NiVSi in P63/mmc, #194
functional: PBEsol
calculated band gap: 0.00 eV

rock-salt KCl in Fm-3m, #225
functional: HSE06
calculated band gap: 6.47 eV
experiment: band gap = 8.7 eV

Cu3Co in I4/mmm, #139
functional: LDA
calculated band gap: 0.00 eV

SnIrS in P21/c, #14
functional: GW (G0W0 from r2SCAN)
calculated band gap: 1.14 eV

Mo4C3 in R-3m, #166
functional: HSE06
calculated band gap: 0.00 eV

SnRh3 in Pm-3m, #221
functional: OFR2
calculated band gap: 0.00 eV

A-type Y2O3 in P-3m1
functional: evGW@r2SCAN
calculated band gap: 6.67 eV
experiment: Y2O3 (Ia-3): band gap = 5.6 eV (approximate)

ordered Y2CSe0.5S0.5 in R3m, #160, periodic 1/1 multilayer
functional: GW (G0W0 from PBE)
calculated band gap: 0.72 eV

BaSrOTe in P4/nmm, 1 + 1 superlattice
functional: HSE06
calculated band gap: 2.54 eV

chalcopyrite GaCuTe2 in I-42d, #122
functional: HSE06
calculated band gap: 1.32 eV
experiment: band gap = 1.24 eV (chalcopyrite)

alpha-GaAgO2
functional: r2SCAN
calculated band gap: 1.07 eV
experiment: band gap = 2.5 eV (3-layer polytype, powder, diffuse reflectance)

RuTiZrHfN4 in P2/m, #10, periodic 1/1 multilayer
functional: SCAN
calculated band gap: 0.00 eV

ordered HfZrCSe0.5S0.5 in P-6m2, #187, periodic 1/1 multilayer
functional: WC
calculated band gap: 0.00 eV

ordered Zr0.5Ti0.5Ir2Cu in P4/mmm, #123, periodic 2/2 multilayer
functional: MS-PBEl
calculated band gap: 0.00 eV

Ba2Sr2Hg3Ga in Pm, 2 + 2 superlattice
functional: HSE06
calculated band gap: 0.00 eV

HfTiTe4 in P2/m
functional: HSE06+D3(BJ)
calculated band gap: 0.00 eV

ordered CuCNSe0.5S0.5 in P3m1, #156, periodic 2/2 multilayer
functional: B1WC
calculated band gap: 2.95 eV

Pd2FeMg in Pmmm, #47
functional: LDA
remark: not the ground state
calculated band gap: 0.00 eV

CuCeSi in P63/mmc, #194
functional: TASK
calculated band gap: 0.00 eV

ordered Hf0.5Zr0.5CuSn0.5Si0.5P in P-4m2, #115, periodic 2/2 multilayer
functional: PBEsol
calculated band gap: 0.00 eV

Pt3PdCoNiSi3Ge3 in Pm, 1 + 1 superlattice
functional: LDA
calculated band gap: 0.00 eV

rutile-type CuF2 in P42/mnm, #136
functional: r2SCAN
remark: doubtful
calculated band gap: 0.00 eV

Pb3FeMn2 in Cmmm, #65
functional: HSE06
calculated band gap: 0.00 eV

PtNiTiSc3 in Pmma, #51, periodic 2/2 multilayer
functional: HSE06
calculated band gap: 0.00 eV

Hf2Sc2IrNi2Zn in R3m, 4 + 4 superlattice
functional: r2SCAN
calculated band gap: 0.00 eV

Al2AgCuO4 in R-3m, #166, periodic 1/1 multilayer
functional: HSE06
calculated band gap: 2.42 eV

Ni3Co2Fe3Mo2 in Pc, #7, periodic 2/2 multilayer
functional: PBEsol
calculated band gap: 0.00 eV

LuLaO3 in P2/c, #13, periodic 2/2 multilayer
functional: DD-r2SCANH+SOC
calculated band gap: 6.15 eV
experiment: LuLaO3 (Pnma): optical gap = 5.6 eV (at an unstated temperature, on a single crystal)

ordered Ba0.5Sr0.5O2 in C2/m, #12, periodic 1/1 multilayer
functional: evGW0@r2SCAN
remark: doubtful: the cells may differ in a second way, such as a distortion that only some of them made, so their differences needn't come from the stated change
calculated band gap: 4.64 eV

In4AgNi in P4/nbm, #125, periodic 1/1 multilayer
functional: PBEsol+DMFT
calculated band gap: 0.00 eV

IrGa in Pnma
functional: LAK
calculated band gap: 0.00 eV

SnIn2LiSr in I4mm, #107
functional: HSE06
calculated band gap: 0.00 eV